TASK gives AlGaS₂Te in Pmm2 (2 + 2 superlattice) (remark: doubtful) a mean electron effective mass of 0.72 m_e.
r2SCAN meta-GGA gives CoPdSi₂ in P2₁ a density of states within about 0.4 eV of the Fermi level of 0.362 states/eV per atom.
r2SCAN meta-GGA gives Fe2SiSe in Cmcm a density of 6.201 g/cm³, a mean distance to the nearest neighbour of 2.353 Å, a lattice constant a of 3.012 Å, a lattice constant b of 20.92 Å, a lattice constant c of 3.719 Å and a mean distance from Fe to its 6 nearest neighbours of 2.472 Å.
PET-OMat-S (machine-learned potential) predicts that AgBPt in P3̄m1 (4 + 4 superlattice) has a bulk modulus of 149 GPa.
DFT (PBEsol) gives CoTa₂ in I4/mcm (remark: doubtful: two programs disagree under PBEsol) a refractive index at 589 nm of 3.728, an extinction coefficient at 589 nm of 3.996 and an extinction coefficient at 193 nm of 2.751.
DFT-LDA predicts that matlockite-type BaFI (remark: doubtful) has a hole mass (harmonic mean over directions) of 0.805 m_e.
mBJ gives BiSbO4 in I41/a a calculated band gap of 3.59 eV.
DFT (PBEsol) gives Co₂FeNiZr₈ in P42₁2 (2 + 2 superlattice) a volume of 17.7 Å³/atom.
MACE-MPA-0 (machine-learned potential) gives Eu₂GeSiZn₂ in P6̄m2 (1 + 1 superlattice) a formation energy of -0.54 eV/atom.
r2SCAN meta-GGA predicts that MoB in I41/amd has a volume of 10.3 Å³/atom. In the lab, it shows a volume of 10.23 Å³/atom (diffraction).
DFT (PBEsol) gives Ag₂Al₂Cu₂MnZn in P4mm (1 + 1 superlattice) a density of 7.648 g/cm³, a mean distance to the nearest neighbour of 2.590 Å, a lattice constant a of 4.052 Å, a lattice constant c of 6.838 Å, a mean distance from Cu to its 12 nearest neighbours of 2.648 Å and a mean distance from Ag to its 12 nearest neighbours of 2.801 Å.
rMS-RPBEl gives SiTaTi in P4/nbm (2 + 2 superlattice) (remark: doubtful: it includes the strain energy of another functional's geometry) a formation energy of -0.63 eV/atom.
HSE06+BSE predicts that BaO₆PbTi₂ in P4mm (2 + 2 superlattice) (remark: doubtful: differences from other cells or methods may come from unequal k-meshes, smearings or other settings) has a reflectance at 589 nm of 18.80 % and a refractive index at 589 nm of 2.531.
GAM predicts that AlInN₄Sc₂ in Pm has a bulk modulus of 134 GPa.
OFR2 gives ordered InSb₀.₅As₀.₅ in P4/mmm (1 + 1 superlattice) a calculated band gap of 0.00 eV. When InSb0.5As0.5 (alloy, zinc blende, F-43m) is measured, the band gap is 0.11 eV (film, 5 K, magneto-infrared transmission).
HSE06 hybrid DFT predicts that AuCdTi₄ in Pmmn (2 + 2 superlattice) has a formation energy of -0.19 eV/atom.
DFT (PBEsol) gives CoMn₂Sn in F4̄3m (remark: doubtful) a volume of 13.0 Å³/atom.
SCAN predicts that ordered In₀.₅Al₀.₅Sb in P6₃mc has a density of states within about 0.4 eV of the Fermi level of 0.341 states/eV per atom.
DFT (PBEsol) predicts that Al₃Ga₃Ir₂Rh₄ in Pmmm (2 + 2 superlattice) has a volume of 13.4 Å³/atom.
HSE06 hybrid DFT gives CdHgMg₄S₂SeTe₃ in Cm (2 + 2 superlattice) a mean distance from Hg to its 4 nearest neighbours of 2.748 Å and a mean distance from Cd to its 4 nearest neighbours of 2.742 Å.
MACE-MPA-0 (machine-learned potential) predicts that MnRh in Pm3̄m has a formation energy of -0.23 eV/atom.
PET-OMat-S (machine-learned potential) gives FePt₂W in P4/mmm a shear modulus (Hill average) of 114.1 GPa, a Young's modulus (Hill average) of 292.6 GPa, an elastic constant C11 of 445.3 GPa, an elastic constant C12 of 64.26 GPa, an elastic constant C13 of 160.4 GPa and an elastic constant C33 of 352.4 GPa.
DFT (PBEsol) predicts that Ge₄Ta₂TiV₄Zr in Pmm2 (1 + 1 superlattice) has a formation energy of -0.56 eV/atom.
r2SCAN meta-GGA predicts that CoCr₂Fe₄Ru in P4̄m2 (1 + 1 superlattice) (remark: doubtful) has a density of states within about 0.4 eV of the Fermi level of 0.860 states/eV per atom, a spin polarisation near the Fermi level of -38.54 % and a largest spin moment on one atom of 2.524 μB.